In the lab, RbI (Pm-3m) shows a bulk modulus of 13.7 GPa (extrapolated to zero pressure, where this structure is unstable, at 300 K, by x-ray diffraction under compression, on a polycrystal). With DFT (PBEsol), we obtain for CsCl-type rubidium iodide (space group #221) a bulk modulus K of 14 GPa.